Compound  Space group  Case  Method  Atomic volume [Å³/atom]  experiment
tetragonal Ti₄CoCu₈Al₃  P4/mmm  at 4 GPa  SevenNet-l3i5 (machine-learned potential)  13.3  -
hexagonal Sc₃As₂Se  P6₃/mmc  -  r2SCAN meta-GGA  20.7  -
tetragonal AlS  I4/mmm  -  DFT (PBEsol)  17.1  -
tetragonal Pd₃FePt₄  P4/mmm  -  r2SCAN meta-GGA  14.8  -
rhombohedral Mg₂Zn₃SSe₄  R3m  +1.5% biaxial strain in the (10-10) plane  r2SCAN meta-GGA  23.8  -
tetragonal ordered InAs₀.₅P₀.₅  P4/nmm  -  r2SCAN meta-GGA  21.9  -
C10H6B2F4N4  C2/m  at 2 GPa  HSE06+D3(BJ)  9.5  C10H6B2F4N4 (C2/m) at ambient pressure: volume = 10.73 Å³/atom (150 K, diffraction)
tetragonal Mo₂RhCo  P4/mmm  -  MACE-MPA-0 (machine-learned potential)  14.0  -
MgLu3Rh3Cu2  Amm2  -  PET-OMat-S (machine-learned potential)  18.2  -
trigonal MoMnGaC  P3̄m1  -  DFT (PBEsol)  11.9  -
Co2NiSiO4  Fmm2  -  PET-OMat-S (machine-learned potential)  11.5  -
monoclinic Sn₂PtS₆  C2/m  -0.5% biaxial strain in the (001) plane  r²SCAN+D3(BJ)  21.5  -
GeO2  I41/amd  -  SevenNet-l3i5 (machine-learned potential)  10.9  GeO2 (P42/mnm): volume = 9.26 Å³/atom (diffraction)
rhombohedral TiSi₄C₅  R3m  -  r2SCAN meta-GGA  10.9  -
BaGdGe2  Cmcm  -  DFT (PBEsol)  27.2  -
LiCa2AgCl6  R3  +2% biaxial strain in the (0001) plane  DFT (PBEsol)  24.0  -
Zr2Zn3Al3  Pmmm  +0.75% biaxial strain in the (100) plane  DFT (PBEsol)  16.5  -
orthorhombic ordered Sc₃Te₀.₅Se₀.₅  Amm2  -  PET-OMAD-S (machine-learned potential)  21.6  -
monoclinic Y₈CoAg₂  C2/m  -  MACE-MPA-0 (machine-learned potential)  26.7  -
orthorhombic HgPb₃Se₂Te₂  Cmmm  -1.2% biaxial strain in the (010) plane  r2SCAN meta-GGA  30.3  -
orthorhombic ordered Hf₀.₁₂₅Zr₀.₈₇₅  Immm  -1.2% biaxial strain in the (100) plane  DFT (PBEsol)  21.8  -
monoclinic MgVF₆  C2/m  -  HSE06 hybrid DFT  14.1  -
Li2SrCaMg2Si2N6  C2  -  r2SCAN meta-GGA  12.0  -
cubic Pu₄BiSb₃  Pm3̄m  -  PET-OMat-S (machine-learned potential)  31.3  -